G0W0 with spin-orbit coupling gives Sr(CF$_{4}$)$_{6}$(PF$_{6}$)$_{2}$ in No. 148 a theoretical bandgap of 13.85 eV.
r²SCANh gives Cs2KCr3H12 in Pmna a theoretical bandgap of 2.91 eV.
DFT (r2SCAN) predicts that Al$_{3}$Sn$_{2}$F$_{17}$ in No. 2 has a theoretical bandgap of 5.12 eV.
DFT (r2SCAN) gives RaAg$_{2}$Au$_{4}$ in No. 2 a theoretical bandgap of 0.00 eV.
r²SCAN+U gives ferric oxide in No. 141 a theoretical bandgap of 1.30 eV. Measurements on Fe2O3 (hematite (corundum type), R-3c) find a band gap of 2.0 eV (literature experiment).
r²SCAN+rVV10 predicts that NaBaCd$_{2}$GeBi in No. 11 has a theoretical bandgap of 0.00 eV.
hybrid DFT (HSE06) predicts that La$_{3}$SbTe$_{3}$ in No. 161 has a theoretical bandgap of 0.99 eV.
DFT (r2SCAN) gives Cu$_{2}$MoO$_{6}$ in No. 70 a theoretical bandgap of 0.19 eV.
DD-r²SCANH with spin-orbit coupling gives Ca$_{2}$SnS$_{4}$ in No. 82 a theoretical bandgap of 4.38 eV. In experiments on Ca2SnS4 (orthorhombic), the band gap is 2.32 eV.
hybrid DFT (HSE06) predicts that CeV$_{3}$O$_{9}$ in No. 11 has a theoretical bandgap of 1.75 eV.
vdW-DF-cx gives palladium(II) disulfate in No. 87 a theoretical bandgap of 0.42 eV.
r²SCAN+rVV10 gives BiCuInSe$_{4}$ in No. 12 a theoretical bandgap of 0.00 eV.
hybrid DFT (HSE06) gives Cu$_{5}$O$_{4}$F in No. 2 a theoretical bandgap of 1.13 eV.
hybrid DFT (HSE06) gives MgSc$_{2}$ZrO$_{6}$ in No. 146 a theoretical bandgap of 6.25 eV.
r²SCAN+rVV10 gives ZnCO$_{3}$·5H$_{2}$O in No. 2 a theoretical bandgap of 4.75 eV.
hybrid DFT (HSE06) gives Mg$_{3}$Mn$_{2}$Ge$_{2}$Te$_{7}$ in No. 156 a theoretical bandgap of 1.71 eV.
hybrid DFT (HSE06) predicts that FrAcPo2 in Fm-3m has a theoretical bandgap of 1.24 eV.
DFT (r2SCAN) gives W$_{3}$CrPt$_{8}$ in No. 69 a theoretical bandgap of 0.00 eV.
DFT (r2SCAN) predicts that Pm$_{3}$Sc$_{3}$Tl$_{2}$C$_{2}$ in No. 166 (remark: 4f levels left out) has a theoretical bandgap of 0.00 eV.
hybrid DFT (HSE06) predicts that LiBe$_{3}$BO$_{5}$ in No. 31 has a theoretical bandgap of 9.58 eV.
DD-r²SCANH with spin-orbit coupling gives BaHf(BO$_{3}$)$_{2}$ in No. 167 a theoretical bandgap of 8.41 eV.
DFT (r2SCAN) gives W2CuSn in P-3m1 a theoretical bandgap of 0.00 eV.
r²SCAN+rVV10 gives Ge$_{5}$Se$_{4}$S in No. 36 a theoretical bandgap of 0.12 eV.
r²SCAN+rVV10 predicts that CeScCdH7 in Cm has a theoretical bandgap of 0.00 eV.